## Zn4Se3Te in I-42m
MACE-MPA-0+D3(BJ) (machine-learned potential) results
mean atomic volume: 24.2 Å3/atom

## Ti2W2N3 in I4/mmm
DFT-LDA results
mean atomic volume: 10.4 Å3/atom

## In5NP3As in Imm2
SevenNet-l3i5 (machine-learned potential) results
mean atomic volume: 24.4 Å3/atom

## MnReIr10 in C2/m
optPBE-vdW results
mean atomic volume: 14.6 Å3/atom

## NaMoGa2F6 in Fm-3m
HISS results
mean atomic volume: 15.5 Å3/atom

## NaAg2ScCl6 in R3
DFT (r2SCAN) results
mean atomic volume: 23.9 Å3/atom

## Al3P2Sb in I-4m2, -1% uniaxial strain along [001]
PET-MAD-S 1.6+D3(BJ) (machine-learned potential) results
mean atomic volume: 22.8 Å3/atom

## MgCd2SeSTe in Cm, +3% (001) biaxial strain
vdW-DF2 results
mean atomic volume: 32.3 Å3/atom

## SrAlF6 in Fm-3m, +3.6% (001) biaxial strain
PET-MAD-S 1.6 (machine-learned potential) results
mean atomic volume: 19.7 Å3/atom

## antifluorite dicalcium germanide
optB86b-vdW results
mean atomic volume: 30.4 Å3/atom
lab value: Ca2Ge (P63mc): volume = 31.39 Å³/atom (diffraction)

## Cu2MnSiSe4 in I-42m, +1.6% (001) biaxial strain
hybrid DFT (HSE06) results
mean atomic volume: 22.4 Å3/atom

## Li2TlI3 in P-4m2, at p = 4 GPa
PET-MAD-S 1.6 (machine-learned potential) results
mean atomic volume: 29.1 Å3/atom

## L12 NbZn3 in Pm-3m
MACE-MPA-0 (machine-learned potential) results
mean atomic volume: 15.3 Å3/atom
lab value: volume = 15.22 Å³/atom (diffraction)

## Mo3W in Fm-3m
DFT (PBEsol) results
mean atomic volume: 15.4 Å3/atom

## Ba4Tl3InBi2As2 in Cm
DFT (PBEsol) results
mean atomic volume: 35.6 Å3/atom

## Hg2SnGeP4 in I-4
r²SCAN+rVV10 results
mean atomic volume: 23.6 Å3/atom

## Nd2AuZnSi2 in P-6m2
DFT (PBEsol) results
mean atomic volume: 21.1 Å3/atom

## Ge7C in Pmm2
DFT-LDA results
mean atomic volume: 18.8 Å3/atom

## V3Ni2 in I4/mmm, -1% strain applied along the [001] axis
MEAM (force field) results
mean atomic volume: 12.6 Å3/atom

## RbFeSe2 in C2/c, +0.8% (010) biaxial strain
DFT (r2SCAN) results
mean atomic volume: 30.6 Å3/atom

## YCu2Ag2Zn2 in Imm2
DFT (r2SCAN) results
mean atomic volume: 16.3 Å3/atom

## V6Pd2CuAu in Amm2
r²SCAN+SOC results
mean atomic volume: 13.8 Å3/atom

## Rb2NaAsCl6 in Fm-3m
hybrid DFT (HSE06) results
mean atomic volume: 28.6 Å3/atom

## alpha-germanium telluride, at p = 1.5 GPa
PET-MAD-S 1.6 (machine-learned potential) results
mean atomic volume: 26.6 Å3/atom
lab value: GeTe (Fm-3m) at ambient pressure: volume = 26.81 Å³/atom (diffraction)